DFT results

Task: estimate the PET-OMat-S (machine-learned potential) result for a (10-10)-oriented TaZrLi surface (P6_3/mmc) (slab thickness = 16.5 Å).
Answer: γ_surf 1.39 J/m^2

Q: What does SCAN give for TiGe2O6 (C2) (remark: doubtful: it includes the strain energy of another functional's geometry)?
A: The excess enthalpy over a mechanical mixture of P3221 TiO2 and P3221 GeO2 is -1.466 meV per atom.

Q: What does GGA-PBEsol give for a (110)-oriented TiRu surface (Pm-3m) (slab thickness = 8.6 Å)?
A: The electronic density of states near the Fermi level (within about 0.2 eV) is 0.708 states/eV per atom.

Task: estimate the GGA-PBEsol result for a (001)-oriented Pd2Co3 surface (C2/m) (slab thickness = 8.2 Å).
Answer: net magnetic moment μ 1.24 Bohr magnetons per atom

Q: What does GGA-PBE give for Cd2ZnMgF8 (Immm) (remark: doubtful: it includes the strain energy of another functional's geometry)?
A: The heat of formation is -2.48 eV atom⁻¹.

Q: What does r²SCAN give for a (100)-oriented Ti2Ag2SiGe surface (Pmn2_1) (slab thickness = 7.6 Å)?
A: The calculated VBM–CBM gap is 0.00 eV.

Q: What does GGA-PBEsol give for Cu substituting for Ni (next to 4 Al and 10 Ni) in Ni3Al2 (P4/mmm) (1 in 24)?
A: The electronic density of states near the Fermi level (within about 0.4 eV) is 0.628 states/eV per atom, the spin polarization P close to the Fermi level is -3.93 % and the max. atomic spin moment m_s is 0.108 μB.

Task: estimate the HSE result for a Sn atom occupying an In lattice site in Al2InN3 (P2_1) (1/4 substitution).
Answer: calculated widest band gap in the vicinity of the Fermi level 2.065 eV and calculated gap between the highest occupied and lowest unoccupied levels 0.000 eV

Task: estimate the GGA-PBEsol result for a slab cut parallel to the (100) plane of WGeSi (ca. 8 Å thick, outermost germanium exchanged for tin).
Answer: work function φ 4.62 eV

Task: estimate the r²SCAN result for a N atom occupying an O lattice site (site 3 of 4) in NbTaY2O8 (P2) (doped with 12.5% nitrogen) (remark: doubtful).
Answer: max. atomic spin moment m_s 0.486 μB

Q: What does PW91 give for Mg substituting for Li in Li2ZnSnO4 (C2/m) (25% Mg)?
A: The calculated widest band gap in the vicinity of the Fermi level is 1.393 eV and the calculated gap between the highest occupied and lowest unoccupied levels is 0.000 eV.

Task: estimate the GGA-PBE result for a neutral Ga vacancy (site 4 of 9) in YIn2Ga9N12 (P1) (24-atom cell).
Answer: net spin magnetic moment per cell 3 μB and max. atomic spin moment m_s 0.528 μB

Q: What does GGA-PBEsol give for Hf3Mo2WN6 (P3)?
A: The mean atomic volume is 11.4 Å³/atom.

Task: estimate the PBE0@PBE result for orthorhombic GeS (Pnma).
Answer: calculated E_g^dir 2.493 eV
Measurements on GeS (Pnma) find a smallest direct gap of 1.59 eV (single crystal, 295 K, photoreflectance).

Q: What does PET-OMat-S (machine-learned potential) give for C substituting for P (next to 1 Al and 3 Ga) in GaAlP2 (R3m) (1 in 14)?
A: The substitution energy is 2.44 eV.

Q: What does GGA-PBE give for a (010)-oriented In2ScYN4 surface (C2/m) (slab thickness = 6.7 Å)?
A: The γ_surf is 1.75 J/m^2.

Q: What does MS2 give for ReCrO4 (P-43m)?
A: The net magnetic moment μ is 0.82 Bohr magnetons per atom.

Q: What does GGA-PBEsol give for a (100)-oriented AlNi surface (C2/m) (slab thickness = 16.0 Å)?
A: The electronic density of states near the Fermi level (within about 0.2 eV) is 0.571 states/eV per atom.

Task: estimate the GGA-PBEsol result for HgRu2Si (P4/mmm).
Answer: mean atomic volume 14.4 Å³/atom

Q: What does r²SCAN give for Tl substituting for Rb in CsRbSb2O6 (Fm-3m) (1 in 4)?
A: The substitution energy is 1.77 eV.

Task: estimate the WC result for a Ta atom occupying a Nb lattice site in NbTiN2 (I4_1/amd) (doped with 25% tantalum).
Answer: electronic density of states near the Fermi level (within about 0.4 eV) 0.468 states/eV per atom

Q: What does r²SCAN give for a 2D slab of ZrHfS4?
A: The E_vac − E_CBM is 5.19 eV.

Q: What does GGA-PBE give for In2PSb (Pmm2)?
A: The cell length a is 4.459 Å, the lattice constant b is 4.460 Å and the c is 25.14 Å.

Task: estimate the LDA result for cubic HgCsCl3 (Pm-3m) (remark: doubtful).
Answer: Hill shear modulus 15.06 GPa, Young's modulus (Voigt–Reuss–Hill average) 40.33 GPa, C11 72.97 GPa, C12 26.13 GPa, C44 11.12 GPa and Hill-averaged Poisson ratio 0.339

Task: estimate the HSEsol result for a (11-20)-oriented In5P2AsSb2 surface (R3m) (slab thickness = 4.4 Å).
Answer: E_vac − E_CBM 3.47 eV

Task: estimate the r²SCAN result for a (100)-oriented CoRuV2Ge2 surface (Pmn2_1) (slab thickness = 3.8 Å).
Answer: work function φ 4.65 eV

Q: What does GGA-PBEsol give for AlIn7P3As2Sb3 (Pm)?
A: The heat of formation is -0.14 eV atom⁻¹.

Task: estimate the SCAN result for a neutral Si vacancy (site 2 of 2) in CaSr3Si8 (R32) (24 atoms per supercell, pure elements as reference) (remark: doubtful: it includes the strain energy of another functional's geometry).
Answer: formation energy 1.07 eV

Q: What does GGA-PBE give for ScInN2 (R-3m)?
A: The cell length a is 3.272 Å and the c is 31.79 Å.

Q: What does GGA-PBEsol give for the (11-20) surface of GeSiCSn (P3m1) (5.6 Å film)?
A: The γ_surf is 1.07 J/m^2.

Q: What does LDA give for a W atom occupying a Mo lattice site in MoNbSe4 (P-6m2) (1/4 substitution)?
A: The electronic density of states near the Fermi level (within about 0.4 eV) is 0.405 states/eV per atom.

Task: estimate the GGA-PBE result for a slab cut parallel to the (10-10) plane of ZnTe (ca. 11 Å thick, outermost tellurium exchanged for oxygen).
Answer: calculated E_g^dir 0.593 eV